AlBNP [P-6m2] / PBEsol0 / calculated E_gap 0.99 eV
AlBN2 [R3m] / DFT (PBE) / formation energy -1.11 eV/atom
InNbO2Te2 [P2_1], +2% [001] uniaxial strain / DFT (PBEsol) / strain energy 1.430 meV/atom / σ_uniaxial (tensile > 0) 1.245 GPa
PdS2 [Pbca], -0.8% biaxial strain in the (010) plane / PBE+D3(BJ) / mean atomic volume 18.0 Å^3/atom [measured: unstrained PdS2 (Pbca): volume = 18.99 Å³/atom (diffraction)]
GeO8Si3 [P2/m] / MACE-MPA-0+D3(BJ) (machine-learned potential) / mean atomic volume 8.3 Å^3/atom
Co4Mn5V [P4/mmm] / revPBE (remark: doubtful) / net magnetic moment μ 1.62 μB/atom
cobalt monoboride [Pnma], -1% [100] uniaxial strain / DFT (PBEsol) (remark: doubtful) / near-Fermi-level density of states (DOS, window half-width ≈ 0.2 eV) 0.148 states/eV per atom
HgSeTeZn [R3m], under biaxial strain of +2.4% in the (0001) plane, other dimensions fixed / r2SCAN0+D4 / calculated smallest direct gap 1.169 eV
lanthanum diantimonide [Cmcm], biaxial ε∥ = +0.5%, (001) plane / DFT (PBEsol) / near-Fermi-level density of states (DOS, window half-width ≈ 0.2 eV) 0.512 states/eV per atom / strain energy 0.244 meV/atom / ⟨σ∥⟩ (tension positive) 0.409 GPa
spinel manganese gallate / DFT (PBEsol) (remark: without LO-TO splitting) / top zone-centre optical mode 667 cm⁻¹
CuPt-ordered AlGaAs2 [R3m] / DFT (LDA) (remark: doubtful: it includes the strain energy of another functional's geometry) / energy per atom referenced to the P-4m2 atomic arrangement -1.203 meV/atom
O2SnZn [P4mm] / HSE06@PBE / calculated E_gap 2.33 eV